| crystal | symmetry | method | remark | bulk modulus B [GPa] | experimental value |
|---|---|---|---|---|---|
| elpasolite cesium sodium yttrium fluoride | - | PET-OMat-S (machine-learned potential) | - | 31 | - |
| Ag1 Li1 Pt1 Sn1 | F-43m | MACE-MPA-0 (machine-learned potential) | - | 89 | - |
| ordered Cd0.25Hg0.25Zn0.5S | P3m1 | MACE-MPA-0 (machine-learned potential) | - | 57 | - |
| Ce3 O8 Zr1 | C2/m | MACE-MPA-0+D3(BJ) (machine-learned potential) | - | 196 | - |
| CdNi3O4 | Pm-3m | CHGNet 0.3.0 (machine-learned potential) | - | 192 | - |
| Al1 As3 Ga2 | I-4m2 | vdW-DF-cx | - | 67 | - |
| TaSi3Ge4 | P-43m | GGA-PBEsol | - | 78 | - |
| TiSiC2 | Cm | PET-OMat-S (machine-learned potential) | - | 176 | - |
| Co1 Fe2 Ni1 | P3m1 | EAM (force field) | - | 138 | - |
| potassium tetrafluorogallate | I-4m2 | GGA-PBEsol | - | 26 | - |
| Zn2SnSiO6 | R3 | rigid-ion Morse (force field) | - | 218 | - |
| Ca1 Mg1 O3 Zn1 | P3m1 | GGA-PBEsol | - | 106 | - |
| Mg1 Se1 Sr1 Te1 | R3m | GGA-PBE | - | 43 | - |
| cristobalite-type boron phosphate | - | MACE-MPA-0 (machine-learned potential) | - | 56 | bulk modulus 56 GPa (powder, high-pressure X-ray diffraction) |
| ordered Ge0.7Si0.3 | R3m | GFN1-xTB (tight binding) | - | 73 | - |
| ordered InP0.25As0.75 | Cmm2 | PET-OMAD-S+D3(BJ) (machine-learned potential) | - | 62 | - |
| Al6 As1 P5 | P3m1 | GFN1-xTB (tight binding) | - | 70 | - |
| As1 Bi1 Ni2 Zn2 | P4mm | SevenNet-l3i5 (machine-learned potential) | doubtful: it relaxed to a cell whose proportions differ from the given one's by over 8% | 105 | - |
| C2 Ta1 Ti1 | P4/mmm | optB88-vdW | - | 292 | - |
| SC16 gallium(III) arsenide | Pa-3 | PBEsol+D3(BJ) | - | 74 | GaAs (F-43m): bulk modulus 74.7 GPa |
| zinc-blende Sn0.5Ge0.5 | - | DFT-LDA | - | 56 | - |
| ordered Cd0.75Mg0.25S0.75Se0.25 | P3m1 | GGA-PBE | - | 52 | - |
| barium aluminum tantalate | Fm-3m | SevenNet-l3i5 (machine-learned potential) | - | 164 | - |
| Ge2 Ni1 Pd2 Pt1 | P-4m2 | MACE-MPA-0 (machine-learned potential) | - | 164 | - |
| ordered Ga0.5Al0.5As0.5Sb0.5 | R3m | PET-OMAD-S+D3(BJ) (machine-learned potential) | - | 62 | - |
| Al1 Nb1 Ru4 Ti2 | R-3m | PET-OMat-S (machine-learned potential) | - | 211 | - |
| Ni | Fm-3m | GGA-PBEsol | - | 227 | bulk modulus 177.3 GPa (fcc) |
| rock-salt zirconium mononitride | Fm-3m | DFT-LDA | - | 286 | bulk modulus 216 GPa (single crystal, from measured single-crystal elastic constants) |
| C1 In2 S1 | P3m1 | GGA-PBEsol | - | 73 | - |
| fcc rhodium metal | - | GGA-PBE | - | 254 | bulk modulus 270.5 GPa (fcc) |
| Cd1 Ge2 O4 Sn1 | I4mm | DFT-LDA | - | 76 | - |
| Cd1 Ga3 Mg1 O8 Sc1 | R3m | MACE-MPA-0 (machine-learned potential) | - | 151 | - |